* BaScTe2F in P4/mmm: DFT-LDA mean atomic volume 26 A^3/atom
* orthorhombic Cd2HgTe3 in Imm2: GGA-PBEsol (remark: doubtful: the gap is so narrow that the bands may be crossed or inverted) calculated band gap 0.1 eV
* orthorhombic WNb2TaS8 in Imm2: rev-vdW-DF2 formation energy from the elements -1.1 eV per atom
* orthorhombic W3Zr in Immm: DFT-LDA calculated band gap 0.0 eV
* rhombohedral C4Cl3CoO4Pb in R3: LDA+U (remark: doubtful) directional harmonic mean hole mass ⟨1/m_h*⟩⁻¹ 5.545 m_0
* tetragonal ordered Hg0.25Zn0.75Se in P-4m2: GGA-PBEsol D_calc 6.183 g cm⁻³, ⟨d_NN⟩ 2.472 angstrom, a 4.060 angstrom, c-axis lattice parameter 11.61 angstrom, ⟨d_NN⟩ (Hg site, 4-fold coordination) 2.638 angstrom
* ε-Fe3C, (0001) plane strained biaxially by -0.75%: GGA-PBEsol mean atomic volume 10 A^3/atom [experimental value: unstrained Fe3C (Pnma): volume = 9.68 Å³/atom (220 K, diffraction)]
* cubic CmO2 in Fm-3m: PBEsol+U+SOC maximum site-projected spin moment 6.154 μ_B, largest absolute orbital contribution to an atom's magnetic moment 0.329 μ_B